Calculated properties

M'-YTaO4 (P2/c), started as Pc | LDA | calculated min. direct gap: 4.221 eV; vs expt.: YTaO4 (C2/c): band gap 5.0 eV (transmittance)
La2CrFeO6 (Fm-3m, cubic) | PET-OMat-S (machine-learned potential) (remark: not the ground state) | K_0: 50 GPa